DFT results

With r2SCAN+rVV10, we obtain for triclinic Pd2 Sr13 (No. 2) a highest magnetic moment on any atom of 0.05 Bohr magnetons, a saturation magnetisation μ_0M_s of 0.02 T and an abs(P(E$_F$)) of 1 %.
Calculations on cubic O4 S1 Zn1 (No. 216) with DFT-r2SCAN yield an atomic volume of 19.7 Å^3/atom. In experiments on O4 S1 Zn1 (Pnma), the volume is 11.48 Å³/atom (diffraction).
With r2SCAN+rVV10, we obtain for zinc-blende AlP (F-43m) an incompressibility of 92 GPa. Experiment gives AlP (F-43m) a bulk modulus of 95 GPa.
With DFT-r2SCAN, we obtain for Ba4Cu5Ag (R3m) a shear modulus μ of 10 GPa and a Young's modulus of 26 GPa.
With r2SCAN+rVV10, we obtain for the (101) surface of orthorhombic Br2 Cl1 Tl1 (No. 52) a χ (semilocal DFT) of 6.20 eV and an E$_{vac}$ − E$_{VBM}$ (semilocal DFT) of 7.73 eV.
Calculations on tetragonal C5 Ta1 Zr4 (No. 87) with DFT-r2SCAN yield a mass density of 7.98 g/cm³, a formation energy with respect to competing phases of 5 meV per atom, a cohesive energy per atom of 7.84 eV/atom and an electronic density of states at the Fermi level N(E$_F$) of 0.18 per eV per atom.
Calculations on cubic N8 Y4 Zr3 (No. 213) with DFT-HSE06 yield an atomic volume of 14.2 Å^3/atom.
With r2SCAN, with the LDA for the positron, we obtain for triclinic ordered Na$_{1.5}$Li$_{0.5}$Mo$_3$Se$_4$ (No. 2) a positron bulk lifetime τ$_b$ of 221 ps.